Calculated properties

Compound, Space group, System, Functional, Volume [Å³ per atom], experiment
Nb₀.₂₅Mn₀.₇₅NiP, Pnma, random alloy, r²SCAN, 12, -
Sr₂SiS₄, P2₁/m, -, r²SCAN, 25, -
Ni3Tl2S2, R-3m, -, r²SCAN, 17, -
TaS₃, P2₁/m, -, r2SCAN+rVV10, 18, "TaS3 (C2/m): volume = 19.46 Å³/atom (293 K, diffraction)"